First-principles data

HSE06 run on ScTiMo4 (F-43m) finished: calculated band gap = 0.0 eV
LDA run on CsSrTlI6 (P312), on the lattice of CsSrInI6 finished: calculated band gap = 0.9 eV
LDA run on Zr2Au4ZnAl (P-3m1) finished: calculated band gap = 0.0 eV
r²SCAN run on Hf3CN2 (Immm), on the lattice of Hf3BN2 finished: calculated band gap = 0.0 eV
SCAN0 run on NaCl-type sodium bromide finished: calculated band gap = 6.5 eV [observed: band gap = 7.1 eV]
MN12-SX run on GaBP2 (P-4m2), -0.5% uniaxial strain along [001] finished: calculated band gap = 1.1 eV
HSE06 run on ZrNBr (P4/nmm), on the lattice of ThNBr finished: calculated band gap = 1.8 eV
HSE06 run on B3As2Sb (I-4m2) finished: calculated band gap = 1.5 eV
r²SCAN run on Ga2AlAs3 (P3m1), on the lattice of Ga2AlP3 finished: calculated band gap = 1.5 eV
HSE06 run on TlRbBi2S4 (C2), on the lattice of CsRbBi2S4 finished: calculated band gap = 2.3 eV
M06 run on ScAgCr2O8 (I-4m2), at 5 GPa finished: calculated band gap = 2.6 eV
HSE06 run on Ba2PtSe (R-3m) finished: calculated band gap = 2.1 eV
LDA run on CsAgI2 (P4/nmm) finished: calculated band gap = 1.3 eV
HSE06 run on CoZnSi (P21/m) finished: calculated band gap = 0.0 eV
HISS+SOC run on Ti3C2 (C2/m) finished: calculated band gap = 0.0 eV
LDA (VWN) run on A15 Nb3Bi finished: calculated band gap = 0.0 eV [observed: band gap = 0 eV (A15, a metal, no gap)]